Ta$_4$W$_4$CuRu [Cmmm] by SOGGA11 → formation enthalpy -0.1 eV per atom
BeSnSSe [P3m1] by WC → calculated direct gap E$_g$,dir 1.060 eV
CdZn$_4$Se$_4$Te [Imm2], external pressure of 2 GPa by hybrid DFT (HSE06) (remark: without LO-TO splitting) → ω$_{max}$(Γ) 237 cm^-1
Mg$_2$KInS$_4$ [I$\bar{4}$2m] by MACE-MPA-0 (machine-learned potential) → formation enthalpy -1.1 eV per atom
gamma-TiAl [P4/mmm] by PBEsol+DMFT → maximum PM-phase persistent d-shell moment 0.298 Bohr magnetons, maximum short-time (τ = 0) d-shell moment 1.661 Bohr magnetons, mass enhancement m*/m 1.304
RbCu$_2$AgTeSe [Cm] by hybrid DFT (HSE06) → formation enthalpy -0.5 eV per atom
MgSiO3 post-perovskite [Cmcm] by MS0 → volume 8 Å3/atom [experiment: MgSiO3 (Pbca): volume = 10.40 Å³/atom (diffraction)]
Hf$_2$ZrNbN$_4$ [Pmmm] by MACE-MPA-0 (machine-learned potential) → volume 12 Å3/atom
Mg$_6$HgSe$_3$Te$_4$ [R3m] by MACE-MPA-0 (machine-learned potential) (remark: without LO-TO splitting) → ω$_{max}$(Γ) 280 cm^-1
PtAgCu [I4mm] by DFT-PBEsol → resistivity ρ at 300 K 3 μΩ-cm
NaHgSbSe$_4$ [I$\bar{4}$] by evGW0@r2SCAN → calculated direct gap E$_g$,dir 2.565 eV
TiNbSn$_2$As$_2$ [P4mm] by DFT-PBEsol → formation enthalpy -0.2 eV per atom
Cd$_3$ZnS$_3$Se [R3m] by DFT (r2SCAN) → direction-averaged hole mass m$_h$ (harmonic mean) 0.365 m₀
TaPt$_3$ [P4/mmm] by MS-PBEl → formation enthalpy -0.5 eV per atom
L10 CoPt [P4/mmm] by MACE-MPA-0 (machine-learned potential) → volume 14 Å3/atom [experiment: volume = 13.34 Å³/atom (diffraction)]
HfNb$_2$MoO$_6$ [R3] by DFT (r2SCAN) (remark: without LO-TO splitting) → ω$_{max}$(Γ) 624 cm^-1
CoMo$_3$ [Immm] by EAM (force field) → volume 15 Å3/atom
Na$_2$Rh [Fm$\bar{3}$m] by DFT-PBEsol → lowest q = 0 optical phonon frequency ν$_{opt}$ (minus sign if imaginary) 151.3 cm^-1
Mg$_2$CdZnS$_4$ [R3m] by TASK → average electron effective mass 0.33 m₀
MgIn$_2$ [R32] by r2SCAN+rVV10 (remark: doubtful) → mean density of states in a window of roughly ±0.2 eV centred on E$_F$ 0.374 states/eV per atom
Cd$_2$Zn$_3$Te$_5$ [I$\bar{4}$m2] by MACE-MPA-0 (machine-learned potential) → G$_{VRH}$ 15.85 GPa, modulus of elasticity (Hill average) 42.08 GPa, C11 67.04 GPa, C12 18.45 GPa, C13 34.72 GPa, C33 55.62 GPa
LaHf$_2$Cd$_3$In$_6$ [C2/m] by hybrid DFT (HSE06) → calculated E$_g$ 0.0 eV
FrK$_4$Br$_5$ [Immm] by HLE16 → calculated E$_g$ 6.3 eV
CsOsF$_6$ [R$\bar{3}$m], shear strain of +3.6% between the [1$\bar{1}$00] and [11$\bar{2}$0] directions by HSE12s → net spin moment 0.4 μB per atom
YCuSi [P-62m] by DFT-PBEsol → volume 17 Å3/atom [experiment: YCuSi (P63/mmc): volume = 18.49 Å³/atom (diffraction)]
AlVO$_4$ [Cmcm] by DFT-PBEsol → ε$_s$ 9
Ir3PtSi4 [P4/mmm] by DFT-PBEsol → volume 13 Å3/atom
Au$_2$In [I4/mmm], in the Au$_2$Al lattice by DFT-PBEsol → mean density of states in a window of roughly ±0.2 eV centred on E$_F$ 0.235 states/eV per atom, mean Fermi velocity ⟨v$_F$⟩ 12.38 10⁵ m/s
Sr$_3$BSbO$_3$ [P6$_3$/mmc] by DFT-PBEsol → C33 84.02 GPa, C44 32.21 GPa, Poisson's ratio (Hill) 0.229, longitudinal wave velocity of the polycrystalline aggregate 4.889 km s⁻¹, polycrystalline transverse sound velocity 2.897 km s⁻¹, θ$_D$^el 348.4 K
CdO [R3m] by DFT (r2SCAN) → lowest q = 0 optical phonon frequency ν$_{opt}$ (minus sign if imaginary) 45.07 cm^-1
ScIrNiIn [F$\bar{4}$3m] by BLYP → calculated E$_g$ 0.0 eV
Zn$_5$SeTe$_4$ [R3m] by r2SCAN+D3(BJ)-ATM → volume 27 Å3/atom